formula, space group, experimental value, method, result
triclinic C18H30O2, P-1, -, r2SCAN+rVV10, field gradient Vzz (O) 17.9 ×10²¹ V/m²; field gradient's asymmetry (O) 0.70; quadrupole coupling size (O) 11.1 MHz; highest NQR line (O) 3.07 MHz
Tm2NiSn6, Cmmm, -, r2SCAN meta-GGA, plasma frequency 4.60 eV; rms Fermi velocity 7.93 ×10⁵ m/s; resistivity times mean free path 19.3 ×10⁻¹⁶ Ω m²; lowest plasma frequency 2.75 eV; highest plasma frequency 5.58 eV; resistivity times mean free path along best axis 13.3 ×10⁻¹⁶ Ω m²
LiNbO3-type PbZnO3, R3c, -, GW (G0W0 from HSE06), quasiparticle weight at valence top 0.76; quasiparticle weight at conduction bottom 0.81
Ba2Sr2Au3, I213, -, r2SCAN meta-GGA, shear modulus 9.2 GPa; Young's modulus 24.9 GPa; Poisson ratio 0.35; density 7.21 g/cm³; hydrostatic bulk modulus 28.4 GPa; universal anisotropy index 1.6
monoclinic LaTiSi2O7, C2, -, r2SCAN+U, other spins edge below the valence band top 2.44 eV; other spins edge above the conduction band bottom 0.56 eV
orthorhombic V2IrPd3, Pmm2, -, r2SCAN meta-GGA, plasma frequency 2.83 eV; rms Fermi velocity 2.48 ×10⁵ m/s; resistivity times mean free path 18.5 ×10⁻¹⁶ Ω m²; lowest plasma frequency 2.32 eV; highest plasma frequency 3.59 eV; resistivity times mean free path along best axis 13.3 ×10⁻¹⁶ Ω m²
orthorhombic Yb2S3, Pnma, "Yb2S3 (R-3c): volume = 23.80 Å³/atom (293 K, diffraction)", r2SCAN meta-GGA, volume 21 Å³/atom
monoclinic Y3Pd7Ge4, C2/m, -, r2SCAN meta-GGA, states at the Fermi level per eV per atom of its element (Y 4d) 0.63; states at the Fermi level per eV per atom of its element (Pd 4d) 0.29; states at the Fermi level per eV per atom of its element (Ge 4s) 0.035; states at the Fermi level per eV per atom of its element (Ge 4p) 0.56